{"compound": "Hf1 P4 Zr3", "space_group": "P3m1", "method": "M11-L", "density of electronic states g(E) within roughly 0.4 eV on either side of the Fermi level [states/eV per atom]": 0.358}
{"compound": "Cr2 Fe1 Te4", "space_group": "C2/m", "method": "MS0", "theoretical band gap [eV]": 0.00}
{"compound": "B1 Fe1 Y1", "space_group": "P4/nmm", "system": "biaxially strained by +3% in the (001) plane", "method": "r²SCAN+rVV10", "remark": "doubtful: it relaxed to a cell whose proportions differ from the given one's by over 8%", "mean atomic volume [Å^3/atom]": 16.3}
{"compound": "BaPd2", "space_group": "P6/mmm", "method": "PET-OMAD-S (machine-learned potential)", "formation energy per atom [eV atom⁻¹]": -0.37}
{"compound": "Al5 As2 Ga1 P4", "space_group": "Cm", "system": "biaxially strained by -1% in the (001) plane", "method": "r²SCAN+rVV10", "hole effective mass (harmonic mean over directions) [m0]": 0.383}
{"compound": "Bi1 Mg2 O6 Y1", "space_group": "R3", "method": "DFT-HSE06", "theoretical direct gap Eg,dir [eV]": 3.724}
{"compound": "Ti5V2", "space_group": "R-3m", "method": "DFT-r2SCAN", "D_calc [g/cc]": 4.989, "mean nearest-neighbor separation [Å]": 2.645, "unit cell dimension a [Å]": 4.450, "c-axis length [Å]": 19.86, "average Ti-site bond length (first coordination sphere) [Å]": 2.901}
{"compound": "Al3 Ni1 Sc2", "space_group": "R-3m", "method": "WC", "density of electronic states g(E) within roughly 0.2 eV on either side of the Fermi level [states/eV per atom]": 0.785}
{"compound": "Cd6 Sr1 Zn4", "space_group": "P-6m2", "method": "MACE-MPA-0 (machine-learned potential)", "bulk modulus B0 [GPa]": 42}
{"compound": "Hf1 O6 Si1 Zr1", "space_group": "I4mm", "system": "same cell size and shape as HfZrTiO6", "method": "DFT-r2SCAN", "theoretical direct gap Eg,dir [eV]": 1.490}
{"compound": "Ga4 Ru2 Ta1 Ti1", "space_group": "P4mm", "method": "DFT-r2SCAN", "D_calc [g/cc]": 9.329, "mean nearest-neighbor separation [Å]": 2.666, "unit cell dimension a [Å]": 3.977, "c-axis length [Å]": 7.987, "average Ga-site bond length (first coordination sphere) [Å]": 2.899}
{"compound": "Mg2InAl2", "space_group": "P2/m", "method": "TM", "remark": "doubtful", "density of electronic states g(E) within roughly 0.2 eV on either side of the Fermi level [states/eV per atom]": 0.386}
{"compound": "Mg4CrSTe4", "space_group": "I-4", "method": "DFT-PBEsol", "maximum site-projected spin moment [Bohr magnetons]": 3.468, "density of electronic states g(E) within roughly 0.2 eV on either side of the Fermi level [states/eV per atom]": 0.320, "spin polarisation in the vicinity of the Fermi level [%]": 100}
{"compound": "O2 Si1", "space_group": "P1", "lab value": "volume = 14.74 Å³/atom (diffraction)", "method": "TM", "mean atomic volume [Å^3/atom]": 17.0}
{"compound": "Ni1 S2", "space_group": "P6_3mc", "lab value": "Ni1 S2 (Pa-3): volume = 15.33 Å³/atom (diffraction)", "method": "rVV10", "mean atomic volume [Å^3/atom]": 16.8}
{"compound": "Pb5 Se4 Te1", "space_group": "P-6m2", "method": "PET-OMat-S (machine-learned potential)", "bulk modulus B0 [GPa]": 36}
{"compound": "MgTi3N", "space_group": "Pm-3m", "method": "DFT-PBEsol", "formation energy per atom [eV atom⁻¹]": -0.81}
{"compound": "Fe3 Mn1 Pd1", "space_group": "I4mm", "method": "PET-OMat-S (machine-learned potential)", "bulk modulus B0 [GPa]": 118}
{"compound": "Cs2AgBiBr6 double perovskite", "system": "biaxially strained by +1% in the (111) plane", "lab value": "unstrained Cs2AgBiBr6 (cubic double perovskite, Fm-3m): band gap = 1.87 eV (300 K, optical absorption)", "method": "HSE06@PBE", "theoretical band gap [eV]": 2.04}
{"compound": "H2 Na2 Te1", "space_group": "C2/c", "method": "DFT-PBEsol", "mean atomic volume [Å^3/atom]": 19.5}
{"compound": "La1 Y4", "space_group": "I4/m", "method": "MS-PBEl", "formation energy per atom [eV atom⁻¹]": 0.04}
{"compound": "Cr1 Pt3 Ti4", "space_group": "P4/mmm", "method": "DFT-PBEsol", "D_calc [g/cc]": 11.72, "mean nearest-neighbor separation [Å]": 2.669, "unit cell dimension a [Å]": 2.884, "c-axis length [Å]": 14.12, "mean Pt-site bond distance (CN = 8) [Å]": 2.757}
{"compound": "Mg2LaSbO6", "space_group": "R3", "method": "DFT-HSE06", "electron band mass [m0]": 0.45}
{"compound": "F4 Pt1", "space_group": "I4_1md", "system": "[110] axis strained uniaxially by +0.75%", "method": "DFT-HSE06", "theoretical direct gap Eg,dir [eV]": 3.390}
{"compound": "Fe3 Pt1", "space_group": "P4/mmm", "lab value": "Fe3 Pt1 (Cu3Au (L1_2) type, ordered, Pm-3m): saturation moment per atom = 2.2 μB (extrapolated to 0 K, magnetization)", "method": "WC", "net spin moment [Bohr magnetons per atom]": 2.14}
{"compound": "Se3 V2", "space_group": "R-3c", "method": "mTASK", "remark": "not the ground state; doubtful", "density of electronic states g(E) within roughly 0.2 eV on either side of the Fermi level [states/eV per atom]": 0.802}
{"compound": "HfCuZn", "space_group": "P-62m", "method": "SevenNet-0 (machine-learned potential)", "minimum optical phonon frequency ω_min at the Γ point (imaginary modes negative) [cm-1]": 62.97}
{"compound": "Au9 Li1", "space_group": "Pmmm", "method": "optB88-vdW", "remark": "doubtful: it includes the strain energy of another functional's geometry", "formation energy per atom [eV atom⁻¹]": -0.10}
{"compound": "Ba4CuO5", "space_group": "I4/m", "system": "on the lattice of Ca4CuO5", "method": "DFT-r2SCAN", "mean nearest-neighbor separation [Å]": 2.100, "mean Ba-site bond distance (CN = 6) [Å]": 2.468}
{"compound": "B3 Cr5", "space_group": "I4/mcm", "system": "biaxially strained by +0.75% in the (001) plane", "method": "r²SCAN+rVV10", "density of electronic states g(E) within roughly 0.4 eV on either side of the Fermi level [states/eV per atom]": 0.768}
{"compound": "C4H6O2Se2", "space_group": "P-1", "method": "r²SCAN+D4", "theoretical band gap [eV]": 2.00}
{"compound": "2H-AgAlO2", "system": "shear strain of +3.6% between the [11-20] and [1-100] directions", "method": "WC", "electron band mass [m0]": 0.49}